DFT results

ScInN<sub>2</sub> [#74]; r2SCAN; average volume per atom 12.0 A^3/atom
2H-GaAs; LDA; average volume per atom 22.3 A^3/atom; vs measured: GaAs (F-43m): volume 22.59 Å³/atom (diffraction)